NaErS2 (R-3m): theory against experiment

### Lattice constant c
| source | value | notes |
|---|---|---|
| DFT (LDA) | 19.25 Å | calculated |
| lab | 19.8 Å | 293 K, diffraction |

### Volume
| source | value | notes |
|---|---|---|
| DFT (r2SCAN) | 22.02 Å³/atom | calculated |
| PET-OMat-S (machine-learned potential) | 22.52 Å³/atom | calculated |
| DFT (LDA) | 20.79 Å³/atom | calculated |
| rev-vdW-DF2 | 21.93 Å³/atom | calculated |
| lab | 22.37 Å³/atom | diffraction |
| lab | 22.11 Å³/atom | 293 K, diffraction |

### Lattice constant a
| source | value | notes |
|---|---|---|
| DFT (LDA) | 3.869 Å | calculated |
| lab | 3.933 Å | delafossite (alpha-NaFeO2 type), 300 K, hexagonal setting, powder XRD |